Simulation summary

crystal & space group & measured & functional & remark & result \\
\hline
CeAgPO & R-3m, No. 166 & - & HSE06 & - & computed least direct gap 1.11 eV \\
α-quartz-type BeF2 & - & BeF2 (amorphous, vitreous): density = 2 g/cm³ & r2SCAN0 & - & computed least direct gap 12.35 eV; density 2.41 g/cm³; energy above competing phases -2105 meV/atom \\
Ca3Ac2Sn4 & P2_1/c, No. 14 & - & HSE06 & - & computed least direct gap 0.36 eV \\
KAlSb4 & Pnma, No. 62 & - & r2SCAN+rVV10 & - & computed least direct gap 0.50 eV \\
LaIrO4 & P2_1/c, No. 14 & - & r2SCAN & - & computed least direct gap 0.59 eV \\
Y2TeS2 & Immm, No. 71 & - & HSE06+D3 & - & computed least direct gap 2.79 eV; density 4.27 g/cm³; energy above competing phases 80 meV/atom \\
Ga2Al4O9 & C2/m, No. 12 & - & HSE06 & - & computed least direct gap 5.65 eV; computed band gap with spin-orbit coupling 5.55 eV; density 4.48 g/cm³; energy above competing phases 9 meV/atom \\
SmB3O6 & C2/c, No. 15 & - & HSE06 & 4f levels left out & computed least direct gap 7.48 eV \\
Mg2SeS & P-4m2 & - & r2SCAN & - & computed least direct gap 3.47 eV \\
willemite-type Zn2GeO4 & - & band gap = 4.6 eV (willemite), density = 4.823 g/cm³ (R-3) & HSE06 & - & computed least direct gap 4.05 eV; density 4.72 g/cm³; energy above competing phases -47 meV/atom \\
KNb3O8 & P2_1/c, No. 14 & KNb3O8 (Cmcm): optical gap = 3.7 eV (at an unstated temperature, on a powder) & HSEsol & - & computed least direct gap 4.60 eV; computed band gap with spin-orbit coupling 4.51 eV; density 4.80 g/cm³; energy above competing phases 40 meV/atom \\
Pb2Sb2Te4S & P-3m1 & - & HSE06+D3 & - & computed least direct gap 0.41 eV; density 7.47 g/cm³; energy above competing phases 15 meV/atom \\